First-principles data

With MACE-MPA-0 (machine-learned potential), we obtain for SnC3Si (space group R3m, no. 160) (at 4 GPa) an atomic volume of 11.6 Å³ per atom. Calculations on AgCu2Al (space group P3m1) with PW91 yield an atomic volume of 14.2 Å³ per atom. Calculations on shandite Sn2Co3S2 (no spin) with LDA+U yield an atomic volume of 14.3 Å³ per atom. Measurements on Sn2Co3S2 (R-3m) find a volume of 15.54 Å³/atom (diffraction). With PET-OMAD-S (machine-learned potential), we obtain for NbTaGe (space group P3m1, no. 156) an atomic volume of 17.8 Å³ per atom. Calculations on SnHfSr2O6 (space group P4/m, no. 83) with SevenNet-0 (machine-learned potential) yield an atomic volume of 13.9 Å³ per atom. Calculations on ordered HgSe0.2Te0.8 (space group R3m, no. 160) with DFT (LDA) yield an atomic volume of 31.5 Å³ per atom. With DFT-PBEsol, we obtain for Ni2GeNb (space group Pmmn, no. 59) an atomic volume of 13.3 Å³ per atom. Calculations on RhGd (space group Pm-3m, no. 221) (at 4 GPa) with CHGNet 0.3.0 (machine-learned potential) yield an atomic volume of 20.1 Å³ per atom. Experimentally, RhGd (Pm-3m) at ambient pressure has a volume of 20.27 Å³/atom (diffraction). Calculations on ordered W0.5Mo0.5O3 (space group P4/mmm, no. 123) (P4/mmm order with 67% unlike pairs) with MACE-MPA-0 (machine-learned potential) yield an atomic volume of 14.3 Å³ per atom. With SevenNet-0 (machine-learned potential), we obtain for HfCdO3 (space group Cm, no. 8) an atomic volume of 12.9 Å³ per atom. Calculations on Al4Co3 (space group Cm, no. 8) with MEAM (force field) yield an atomic volume of 12.9 Å³ per atom. Calculations on ZrGeSi2O8 (space group I-4, no. 82) (+1.5% biaxial strain in the (001) plane) with DFT-PBEsol yield an atomic volume of 9.5 Å³ per atom. With vdW-DF-cx, we obtain for In3SbTe6 (space group R3m, no. 160) an atomic volume of 31.5 Å³ per atom. With PET-OMat-S (machine-learned potential), we obtain for ordered InP0.2Sb0.8 (space group R3m, no. 160) an atomic volume of 34.5 Å³ per atom. Calculations on NiCoRuSi6 (space group P3m1, no. 156) (+1% biaxial strain in the (0001) plane) with PET-OMat-S (machine-learned potential) yield an atomic volume of 13.9 Å³ per atom. Calculations on Sn2ZnNi (space group P-3m1, no. 164) with SevenNet-l3i5 (machine-learned potential) yield an atomic volume of 20.0 Å³ per atom. With DFT-PBE, we obtain for ordered W0.5Mo0.5C (space group Pmm2, no. 25) (+1.6% uniaxial strain along [010]) an atomic volume of 10.5 Å³ per atom. With PET-OMAD-S (machine-learned potential), we obtain for ThCr2Si2-type ScCo2Si2 an atomic volume of 13.2 Å³ per atom. With DFT (r2SCAN), we obtain for PaNa3F8 (space group I4/mmm, no. 139) (-1.2% uniaxial strain along [001]) an atomic volume of 13.2 Å³ per atom. In the lab, unstrained PaNa3F8 (I4/mmm) shows a volume of 13.38 Å³/atom (100 K, diffraction). Calculations on anti-Ruddlesden–Popper Ca4As2O (+1% uniaxial strain along [001]) with DFT-PBEsol yield an atomic volume of 22.3 Å³ per atom. With rev-vdW-DF2, we obtain for trigonal Te an atomic volume of 34.5 Å³ per atom. Measurements on it find a volume of 33.94 Å³/atom (diffraction). Calculations on Al5Cu (space group P-3m1, no. 164) (-3% uniaxial strain along [0001]) with MACE-MPA-0 (machine-learned potential) yield an atomic volume of 15.4 Å³ per atom. Calculations on Ti2SnPb3O9 (space group Cmmm, no. 65) with LAK yield an atomic volume of 13.0 Å³ per atom. Calculations on ZrAs (space group Fm-3m) with DFT (LDA) yield an atomic volume of 19.3 Å³ per atom. As measured, ZrAs (P63/mmc) has a volume of 20.16 Å³/atom (diffraction).